First-principles data

At the HSE06+D3 level, CsGdCdSe3 (Cmcm) shows an a-axis length of 4.235 Å, a b-axis lattice constant of 15.449 Å and a c-axis lattice parameter of 11.040 Å. In experiments on CsGdCdSe3 (Cmcm), a = 4.278, b = 15.832, c = 11.155 Å (153 K, diffraction, on the paper's own axes).